DFT results

Within LDA, Sn2S3Se [R-3m] is found to have an elastic modulus C$_{44}$ of 25.96 GPa, a Voigt-Reuss-Hill Poisson ratio ν$_{VRH}$ of 0.240, a polycrystalline longitudinal sound velocity of 4.004 km/s, a shear sound speed (polycrystalline) of 2.341 km/s and a Debye temperature derived from elastic moduli of 271.1 K.

Within MACE-MPA-0 (machine-learned potential), scandium aluminate (ScAlO$_3$) [R32] is found to have an elastic modulus C$_{44}$ of 88.81 GPa.

FeCoSi4 [R-3m] was studied in SevenNet-l3i5 (machine-learned potential), where its elastic modulus C$_{44}$ equals 26.49 GPa, its Voigt-Reuss-Hill Poisson ratio ν$_{VRH}$ equals 0.450, its polycrystalline longitudinal sound velocity equals 6.386 km/s, its shear sound speed (polycrystalline) equals 1.929 km/s and its Debye temperature derived from elastic moduli equals 279.1 K.

NaLiTaNbS6 [R3] was studied in PET-OMat-S (machine-learned potential), where its elastic modulus C$_{44}$ equals 10.12 GPa, its ω$_{max}$(Γ) of the simulation cell equals 398.5 1/cm, its enthalpy of mixing ΔH$_{mix}$ from the R3 end members Li$_2$TaNbS$_6$ and Na$_2$TaNbS$_6$ equals 8.065 meV atom⁻¹, its Voigt-Reuss-Hill Poisson ratio ν$_{VRH}$ equals 0.316, its polycrystalline longitudinal sound velocity equals 3.855 km/s and its shear sound speed (polycrystalline) equals 1.999 km/s.

Within PBE, delafossite silver indium oxide [R$\bar{3}$m] is found to have an elastic modulus C$_{44}$ of 12.34 GPa and a Voigt-Reuss-Hill Poisson ratio ν$_{VRH}$ of 0.369.

Within MACE-MPA-0 (machine-learned potential), Ni$_4$Co$_2$Fe [R$\bar{3}$m] is found to have an elastic modulus C$_{44}$ of 81.24 GPa.

VRuZr [P$\bar{6}$2m] was studied in PET-MAD-S 1.6 (machine-learned potential), where its elastic modulus C$_{44}$ equals 30.54 GPa and its ω$_{max}$(Γ) of the simulation cell equals 270.9 1/cm.

LaSi$_2$NbO$_8$ [I$\bar{4}$m2] was studied in MACE-MPA-0 (machine-learned potential), where its elastic modulus C$_{44}$ equals 43.69 GPa, its Voigt-Reuss-Hill Poisson ratio ν$_{VRH}$ equals 0.349, its polycrystalline longitudinal sound velocity equals 7.080 km/s, its shear sound speed (polycrystalline) equals 3.413 km/s and its Debye temperature derived from elastic moduli equals 495.5 K.

Within PET-OMAD-S (machine-learned potential), BiRh$_4$ZrLi$_2$ [R$\bar{3}$m] is found to have an elastic modulus C$_{44}$ of 51.83 GPa and a Voigt-Reuss-Hill Poisson ratio ν$_{VRH}$ of 0.331.

NiMnPtPdCo$_2$Fe$_2$ [R3m] was studied in MACE-MPA-0 (machine-learned potential), where its elastic modulus C$_{44}$ equals 53.91 GPa, its ω$_{max}$(Γ) of the simulation cell equals 246.8 1/cm and its enthalpy of mixing ΔH$_{mix}$ from the R3m end members Fe$_2$Co$_2$PdPtNi$_2$ and Fe$_2$Co$_2$PdPtMn$_2$ equals 3.179 meV atom⁻¹.

Al$_5$Cu$_4$Fe [P4/mmm] was studied in PET-OMat-S (machine-learned potential), where its elastic modulus C$_{44}$ equals 74.60 GPa, its Voigt-Reuss-Hill Poisson ratio ν$_{VRH}$ equals 0.347, its polycrystalline longitudinal sound velocity equals 5.687 km/s, its shear sound speed (polycrystalline) equals 2.750 km/s and its Debye temperature derived from elastic moduli equals 392.4 K.

magnesium germanium arsenide (MgGeAs$_2$) [I$\bar{4}$2d] was studied in PBEsol, where its elastic modulus C$_{44}$ equals 36.30 GPa, its Voigt-Reuss-Hill Poisson ratio ν$_{VRH}$ equals 0.310, its polycrystalline longitudinal sound velocity equals 4.663 km/s, its shear sound speed (polycrystalline) equals 2.446 km/s and its Debye temperature derived from elastic moduli equals 279.9 K.

Within PET-MAD-S 1.6 (machine-learned potential), MoNbN$_2$ [P$\bar{6}$m2] is found to have an elastic modulus C$_{44}$ of 121.9 GPa, a Voigt-Reuss-Hill Poisson ratio ν$_{VRH}$ of 0.263, a polycrystalline longitudinal sound velocity of 7.222 km/s, a shear sound speed (polycrystalline) of 4.095 km/s and a Debye temperature derived from elastic moduli of 619.1 K.

NbTaLiNaO$_6$ [R3] was studied in SevenNet-0 (machine-learned potential), where its elastic modulus C$_{44}$ equals 42.09 GPa, its ω$_{max}$(Γ) of the simulation cell equals 886.7 1/cm, its enthalpy of mixing ΔH$_{mix}$ from the R3 end members Li$_2$TaNbO$_6$ and Na$_2$TaNbO$_6$ equals 14.35 meV atom⁻¹, its Voigt-Reuss-Hill Poisson ratio ν$_{VRH}$ equals 0.281, its polycrystalline longitudinal sound velocity equals 5.398 km/s and its shear sound speed (polycrystalline) equals 2.981 km/s.

HfBa$_3$O$_5$ [I4/mcm] was studied in SevenNet-0 (machine-learned potential), where its elastic modulus C$_{44}$ equals 26.13 GPa, its ω$_{max}$(Γ) of the simulation cell equals 741.9 1/cm, its Voigt-Reuss-Hill Poisson ratio ν$_{VRH}$ equals 0.302, its polycrystalline longitudinal sound velocity equals 3.786 km/s, its shear sound speed (polycrystalline) equals 2.017 km/s and its Debye temperature derived from elastic moduli equals 249.5 K.

Within GFN1-xTB (tight binding), Sn3Ge3Si4 [R3m] is found to have an elastic modulus C$_{44}$ of 24.19 GPa, a Voigt-Reuss-Hill Poisson ratio ν$_{VRH}$ of 0.328 and a theoretical Vickers hardness (H$_v$, empirical model) of 3.856 GPa.

yttrium cobaltite (YCoO$_3$) [R$\bar{3}$c] was studied in PBE, where its elastic modulus C$_{44}$ equals 105.5 GPa, its ω$_{max}$(Γ) of the simulation cell equals 628.7 1/cm, its Voigt-Reuss-Hill Poisson ratio ν$_{VRH}$ equals 0.308, its polycrystalline longitudinal sound velocity equals 7.096 km/s, its shear sound speed (polycrystalline) equals 3.738 km/s and its Debye temperature derived from elastic moduli equals 569.9 K.

Within MEAM (force field), Ni$_2$Fe$_2$Mn [I4mm] is found to have an elastic modulus C$_{44}$ of 77.31 GPa.

Ti$_2$HfN$_3$ [P$\bar{3}$m1] was studied in PET-OMat-S (machine-learned potential), where its elastic modulus C$_{44}$ equals 168.6 GPa, its Voigt-Reuss-Hill Poisson ratio ν$_{VRH}$ equals 0.256, its polycrystalline longitudinal sound velocity equals 7.287 km/s, its shear sound speed (polycrystalline) equals 4.175 km/s and its Debye temperature derived from elastic moduli equals 633.4 K.

Within r2SCAN, chalcopyrite cadmium germanium arsenide is found to have an elastic modulus C$_{44}$ of 42.33 GPa, a Voigt-Reuss-Hill Poisson ratio ν$_{VRH}$ of 0.284, a polycrystalline longitudinal sound velocity of 4.322 km/s, a shear sound speed (polycrystalline) of 2.374 km/s and a Debye temperature derived from elastic moduli of 268.5 K. Measurements on it find a C44 of 42.1 GPa (tetragonal, single crystal, 298 K), a Poisson's ratio of 0.315, a longitudinal speed of sound of 3.78 km/s and a Debye temperature of 241 K (calorimetric, specific heat).

Within PET-OMat-S (machine-learned potential), NiAuSb$_2$ [P$\bar{3}$m1] is found to have an elastic modulus C$_{44}$ of 24.96 GPa, a Voigt-Reuss-Hill Poisson ratio ν$_{VRH}$ of 0.355, a polycrystalline longitudinal sound velocity of 3.646 km/s, a shear sound speed (polycrystalline) of 1.727 km/s and a Debye temperature derived from elastic moduli of 210.0 K.

Within PBE, SnPbSSe [R3m] is found to have an elastic modulus C$_{44}$ of 9.21 GPa, a Voigt-Reuss-Hill Poisson ratio ν$_{VRH}$ of 0.327, a polycrystalline longitudinal sound velocity of 2.962 km/s, a shear sound speed (polycrystalline) of 1.503 km/s and a Debye temperature derived from elastic moduli of 166.0 K.

Within PET-OMAD-S (machine-learned potential), Al$_2$AsSb [P3m1] is found to have an elastic modulus C$_{44}$ of 25.73 GPa, a Voigt-Reuss-Hill Poisson ratio ν$_{VRH}$ of 0.280, a theoretical Vickers hardness (H$_v$, empirical model) of 4.436 GPa, a polycrystalline longitudinal sound velocity of 4.893 km/s, a shear sound speed (polycrystalline) of 2.705 km/s and a Debye temperature derived from elastic moduli of 303.2 K.

Within MACE-MPA-0+D3(BJ) (machine-learned potential), In$_2$TeSe [R3m] is found to have an elastic modulus C$_{44}$ of 7.25 GPa and a Voigt-Reuss-Hill Poisson ratio ν$_{VRH}$ of 0.279.